Computed values

1. Al3PSb2 in No. 44, +3% (001) biaxial strain: HSE06 calculated lowest direct band-gap energy E_dir 1.602 eV
2. Pb3SnSeTe3 in No. 123, +3% biaxial strain in (001), no Poisson relaxation: GAM calculated lowest direct band-gap energy E_dir 0.358 eV
3. perovskite KTO, +5.4% [001]/[110] shear strain: TASK calculated lowest direct band-gap energy E_dir 3.579 eV [measured: unstrained KTaO3 (Pm-3m): smallest direct gap 4.15 eV (295 K, spectroscopic ellipsometry)]
4. Cs2PoI6 in No. 87, +4.5% biaxial strain in (001), no Poisson relaxation: TASK calculated lowest direct band-gap energy E_dir 2.790 eV
5. cubic BaF2 in Fm-3m: DD-PBE0 calculated lowest direct band-gap energy E_dir 11.50 eV [measured: smallest direct gap 11.0 eV (fluorite, single crystal, Γ15-Γ1 interband transition, above exciton peak, reflection spectra)]
6. ordered Mg0.5Zn0.5Se in No. 115, +1.5% (001) biaxial strain: HSE06 calculated lowest direct band-gap energy E_dir 2.796 eV
7. Cd5SnS5Te in No. 156: r2SCAN calculated lowest direct band-gap energy E_dir 0.540 eV
8. ordered In0.75Al0.25Sb0.25As0.75 in No. 25: MS2 calculated lowest direct band-gap energy E_dir 0.362 eV
9. TiSiC2 in No. 160, 3 GPa: rev-vdW-DF2 calculated lowest direct band-gap energy E_dir 1.371 eV
10. SnZnS2 in No. 160, +1.5% (0001) biaxial strain: HSE06 calculated lowest direct band-gap energy E_dir 1.641 eV
11. Ba2ZnF6 in P-3m1, -0.75% uniaxial strain along [0001]: PBEsol calculated lowest direct band-gap energy E_dir 5.853 eV
12. strontium hexafluorotitanate in No. 166, -2.25% biaxial strain in (0001), no Poisson relaxation: HISS calculated lowest direct band-gap energy E_dir 7.676 eV
13. TiSn3S6Se2 in C2/m, on the lattice of HfSn3S6Se2: HSE06 calculated lowest direct band-gap energy E_dir 1.086 eV
14. RbHgAlF6 in No. 149: HSE06 calculated lowest direct band-gap energy E_dir 5.284 eV
15. ordered Ga0.5Al0.5N in No. 129, 4 GPa: HSE06 calculated lowest direct band-gap energy E_dir 3.809 eV
16. Sc4Se3STe2 in C2, on the lattice of Y4Se3STe2: HSE06 calculated lowest direct band-gap energy E_dir 2.372 eV
17. sodium yttrium oxide in No. 194: HSE06 calculated lowest direct band-gap energy E_dir 5.683 eV
18. BaCaAsF in No. 129: DD-PBE0 calculated lowest direct band-gap energy E_dir 2.817 eV
19. ordered In0.25Ga0.75P0.75Sb0.25 in No. 160: HISS calculated lowest direct band-gap energy E_dir 0.727 eV
20. ordered InP0.2As0.8 in No. 160: r2SCAN calculated lowest direct band-gap energy E_dir 0.221 eV
21. ordered SnZnS0.5Se1.5 in No. 160: HISS+SOC calculated lowest direct band-gap energy E_dir 1.598 eV, hole effective mass mh* harmonically averaged over directions 0.653 m_e
22. ordered Cd0.5Zn0.5SiSb0.5P1.5 in No. 1, 4 GPa: RS-DDH calculated lowest direct band-gap energy E_dir 1.422 eV
23. Ga3B3As4Sb2 in No. 156, at the lattice parameters of Al3B3As4Sb2: HSE06 (remark: doubtful) calculated lowest direct band-gap energy E_dir 0.581 eV
24. Na2Ga2O2SSe in Pm, +2% biaxial strain in the (001) plane: evGW0@r²SCAN calculated lowest direct band-gap energy E_dir 4.567 eV